Formation energy, by material and method

alpha-HgI2 (P42/nmc): calculated: r2SCAN+D4 -0.348 eV/atom; r2SCAN+rVV10 -0.328 eV/atom; vdW-DF3-opt2 -0.242 eV/atom; HSE06+D3 -0.357 eV/atom | expt.: -105.4 kJ/mol, or -0.3641 eV/atom (formation enthalpy, α (red, tetragonal), 298.15 K)
BaAl4 (I4/mmm): calculated: r2SCAN+rVV10 -0.285 eV/atom; GGA-PBEsol -0.247 eV/atom; GGA-PBE -0.249 eV/atom; MACE-MPA-0 (machine-learned potential) -0.241 eV/atom; the RPA on formation and cohesion (on r2SCAN's orbitals) -0.34 eV/atom; PET-OMAD-S (machine-learned potential) -0.22 eV/atom; r²SCAN -0.28 eV/atom; DFT-LDA -0.269 eV/atom | expt.: -28 kcal/mol, or -0.243 eV/atom (formation enthalpy, 298 K)
chalcopyrite ZnGeAs2 (I-42d): calculated: GGA-PBEsol -0.128 eV/atom; DFT-LDA -0.133 eV/atom; r²SCAN -0.229 eV/atom; GGA-PBE -0.166 eV/atom; HSE06+D3 -0.185 eV/atom; HSE -0.227 eV/atom; MACE-MPA-0 (machine-learned potential) -0.167 eV/atom; r2SCAN+D4 -0.225 eV/atom | expt.: -73.2 kJ/mol, or -0.19 eV/atom (formation enthalpy)
NiAs-type PtSn (P63/mmc): calculated: GGA-PBE -0.567 eV/atom; HSE -0.713 eV/atom; GGA-PBEsol -0.6 eV/atom; LAK -0.545 eV/atom; RPA@r2SCAN -0.625 eV/atom; OFR2 -0.605 eV/atom; PET-OMat-S (machine-learned potential) -0.581 eV/atom; r²SCAN -0.607 eV/atom | expt.: -117 kJ/mol, or -0.607 eV/atom (formation enthalpy, NiAs type, 298 K); -117.2 kJ/mol, or -0.6071 eV/atom (formation enthalpy, 298 K, direct calorimetry)
LiNH2 (I-4): calculated: r2SCAN+D3 -0.596 eV/atom; vdW-DF-C09 -0.671 eV/atom; PBE+D3(BJ) -0.579 eV/atom; MACE-MPA-0+D3(BJ) (machine-learned potential) -0.66 eV/atom | expt.: -179.5 kJ/mol, or -0.4651 eV/atom (formation enthalpy, single crystal, 298 K)
C-type Ho2O3: calculated: r²SCAN -3.945 eV/atom; r2SCAN+rVV10 -4.001 eV/atom | expt.: -1900 kJ/mol, or -3.9 eV/atom (formation enthalpy, C-type cubic (bixbyite), 298 K); -1880.7 kJ/mol, or -3.8984 eV/atom (formation enthalpy, C-type, 298 K)
ilmenite CdTiO3 (R-3): calculated: r²SCAN -2.547 eV/atom; GGA-PBEsol -2.365 eV/atom; GGA-PBE -2.268 eV/atom; HSE -2.39 eV/atom; MACE-MPA-0 (machine-learned potential) -2.425 eV/atom; vdW-DF3-opt2 -2.469 eV/atom; r2SCAN+U+rVV10 -2.562 eV/atom; optB86b-vdW -2.451 eV/atom | expt.: -1231 kJ/mol, or -2.551 eV/atom (formation enthalpy, 298 K, Barin's thermochemical tables); -1186.6 kJ/mol, or -2.4597 eV/atom (formation enthalpy, hexagonal, 298 K)
Np2O5 (C2/c): calculated: r²SCAN -3.316 eV/atom | expt.: -2163 kJ/mol, or -3.202 eV per atom (formation enthalpy, at 298 K)
nepheline (NaAlSiO4): calculated: r2SCAN+rVV10 -2.971 eV/atom; r²SCAN -2.97 eV/atom | expt.: -2094.7 kJ/mol, or -3.1014 eV/atom (formation enthalpy, nepheline, 298 K)
orthorhombic Sb2Se3 (Pnma): calculated: PBE0 -0.27 eV/atom; r2SCAN, corrected for spin-orbit coupling -0.279 eV/atom; r2SCAN-L -0.278 eV/atom; GGA-PBE -0.261 eV/atom; r2SCAN+rVV10 -0.289 eV/atom; HSE -0.268 eV/atom; DFT-LDA -0.246 eV/atom; GGA-PBEsol -0.257 eV/atom | expt.: -127 kJ/mol, or -0.263 eV/atom (formation enthalpy, orthorhombic)
NaOH (Cmcm): calculated: r2SCAN+rVV10 -1.471 eV/atom; r²SCAN -1.439 eV/atom | expt.: -425.93 kJ/mol, or -1.4715 eV/atom (formation enthalpy, 298 K); -425 kJ/mol, or -1.47 eV/atom (formation enthalpy, rhombic, 298 K); -426.6 kJ/mol, or -1.474 eV/atom (formation enthalpy, α, 298 K)
alpha-TiCl3: calculated: r2SCAN+rVV10 -1.983 eV/atom; DFT-LDA -1.893 eV/atom; rev-vdW-DF2 -1.79 eV/atom; PBE+D3(BJ) -1.716 eV/atom | expt.: -172.5 kcal/mol, or -1.87 eV/atom (formation enthalpy, BiI3 type, 298 K)
claudetite I (As2O3): calculated: MS2 -1.295 eV/atom; HSE06+D3 -1.193 eV/atom; r²SCAN -1.258 eV/atom; DFT-LDA -1.416 eV/atom; vdW-DF-cx -1.24 eV/atom; PBE+D3(BJ) -1.186 eV/atom; PET-OMATPES (a learned potential that was trained on r2SCAN), at its own relaxed structure and not DFT's -1.245 eV/atom; PBE0 -1.207 eV/atom | expt.: -313 kcal/mol for As4O6, or -1.36 eV/atom (formation enthalpy, monoclinic, 298 K); -312.8 kcal/mol for As4O6, or -1.356 eV/atom (formation enthalpy, monoclinic, 298 K); -157.2 kcal/mol, or -1.363 eV/atom (formation enthalpy, claudetite)
beta-SnSe: calculated: vdW-DF3-opt2 -0.457 eV/atom; rVV10 -0.46 eV/atom; DFT-LDA -0.429 eV/atom; vdW-DF-cx -0.447 eV/atom; optB86b-vdW -0.459 eV/atom; rev-vdW-DF2 -0.468 eV/atom; r2SCAN+rVV10 -0.459 eV/atom; r²SCAN -0.43 eV/atom | expt.: -94.5 kJ/mol, or -0.49 eV/atom (formation enthalpy, β, 298 K)
Mg2Ga (P-62c): calculated: SevenNet-0 (machine-learned potential) -0.129 eV/atom; r²SCAN -0.152 eV/atom; GGA-PBEsol -0.145 eV/atom; GGA-PBE -0.137 eV/atom | expt.: -35.1 kJ/mol, or -0.12126 eV/atom (formation enthalpy, referred to solid Mg and solid Ga)
rutile-type MnF2: calculated: DFT-LDA -2.247 eV/atom; GGA-PBEsol -2.219 eV/atom; GGA-PBE -2.332 eV/atom; PET-OMATPES (a learned potential that was trained on r2SCAN), at its own relaxed structure and not DFT's -2.939 eV/atom; r²SCAN -2.892 eV/atom; HSE -2.92 eV/atom; rVV10 -2.438 eV/atom; PBE0 -2.933 eV/atom | expt.: -189 kcal/mol, or -2.73 eV/atom (formation enthalpy, single crystal, 298 K); -795.5 kJ/mol, or -2.748 eV/atom (formation enthalpy, 298 K); -190 kcal/mol, or -2.75 eV/atom (formation enthalpy, 298 K); -803 kJ/mol, or -2.77 eV/atom (formation enthalpy, 298 K)